Computed values

According to GGA-PBEsol, cubic perovskite lanthanum scandate [Pm-3m] has a volume of 13 A^3/atom. In experiments on LaScO3 (Pnma), the volume is 13.31 Å³/atom (diffraction).